At the DFT-LDA level, KLi6IrO6 (R-3m) shows a density of states within about 0.4 eV of the Fermi level of 0.337 states/eV per atom, a spin polarisation near the Fermi level of -57.33 % and a largest spin moment on one atom of 1.099 μB. According to GGA-PBEsol, the (100) surface of KCeSe4 (P4/nbm) (6.3 Å film) has a largest spin moment on one atom of 0.801 μB. At the GGA-PBEsol level, Sn substituting for Pd in PdCuGaO4 (Imma) (1 in 4) shows a substitution energy of -2.9 eV. At the rSCAN level, a LaTlSeTe(11-20) slab (R3m) (6.7 Å film) shows an ionization energy of 4.5 eV. According to GGA-PBEsol, an ordered Li3As0.5Sb0.5(11-20) slab (P-6m2) (11.2 Å film) has an ionization energy of 4.2 eV. At the optB86b-vdW level, Al(Ti) in TiSnS4 (P-3m1) (25% Al) shows a calculated gap between filled and empty levels of 0.000 eV. At the GGA-PBEsol level, Se(S)^{0} (site 2 of 3) in a sheet of NbWS3Se (36-atom cell, from the pure elements) shows a formation energy of 0.4 eV. According to r²SCAN, a SbAlTe3(010) slab (P21/m) (8.1 Å film) has a mean distance to the nearest neighbour of 2.676 Å, a distance between the film's outermost nuclei of 6.625 Å and a shortest distance between two atoms of 2.563 Å. At the r²SCAN level, W(V) in L12 VIr3 (1 in 8) shows a substitution energy of 0.8 eV. At the HSE level, Cs2MoOBr5 (I4mm) shows a calculated band gap of 2.5 eV. At the MACE-MPA-0 (machine-learned potential) level, SrIrRhO6 (P312) shows a bulk modulus of 80 GPa. At the PET-OMat-S+D3(BJ) (machine-learned potential) level, ordered Sc0.25Ga0.25Al0.25In0.25N (Pm) shows an energy of mixing from ScGaAl2N4 and ScGaIn2N4 in the Pm structure of 50.69 meV/atom. According to PBEsol+DMFT, Ir2RhCo3 (P3m1) has a largest lasting moment of a d shell in the paramagnet of 0.958 μB, a largest instantaneous moment of a d shell of 1.700 μB and a mass enhancement of the quasiparticles of 2.084. At the AM05 level, LaCoBC (Cc) shows a calculated band gap of 0.0 eV. At the HSE06@PBE level, an anatase HfO2(110) slab (4.2 Å film) shows a calculated smallest direct gap of 4.519 eV. Experimentally, bulk HfO2 (monoclinic, P21/c) has a smallest direct gap of 5.61 eV (powder, 300 K, diffuse reflectance). According to r2SCAN+SOC, Sn(Ga) (site 2 of 3) in Ca2Au3Ga4Al (C222) (1 in 12) (remark: doubtful: it includes the strain energy of another functional's geometry) has a substitution energy of 0.3 eV. According to HSE, the (110) surface of InSn (I41/amd) (8.6 Å film) (remark: doubtful) has a density of states within about 0.2 eV of the Fermi level of 0.435 states/eV per atom. According to HISS, the (010) surface of InAl3As3Sb (Cm) (6.3 Å film) has a calculated band gap of 1.1 eV. According to HSEsol, a Pd8InGa2(001) slab (Immm) (6.1 Å film) has a calculated band gap of 0.0 eV. According to HSE, the (11-20) surface of Al2C (P-3m1) (7.7 Å film) (remark: doubtful: it includes the strain energy of another functional's geometry) has a surface energy of 2.1 J/m2. At the GGA-PBEsol level, a Ti4AlC2S(11-20) slab (P-6m2) (6.2 Å film) shows a density of states within about 0.2 eV of the Fermi level of 0.577 states/eV per atom. According to r²SCAN, a VTa2NbC4(11-20) slab (R3m) (7.7 Å film) has a surface energy of 3.3 J/m2. At the HSE06@PBE level, the (001) surface of MgInBr3 (Pnma) (15.1 Å film) shows a calculated band gap of 2.6 eV. According to GGA-PBEsol, Ga(Al) (6-fold site) in brownmillerite Ca2Al2O5 (1 in 8) has a calculated widest gap near the Fermi level of 3.547 eV and a calculated gap between filled and empty levels of 3.547 eV.